MoTi3N2 (Imm2, #44), uniaxially strained by +0.75% along [010]; DFT (LDA); volume 12.0 Å³/atom
Cr3Nb3Si2 (R32); DFT-PBEsol; volume 13.7 Å³/atom
PdAu4Cu3Sn4 (C2/m); DFT-r2SCAN; volume 18.3 Å³/atom
rock salt yttrium monotelluride; WC; volume 28.2 Å³/atom; vs expt.: volume 28.57 Å³/atom (diffraction)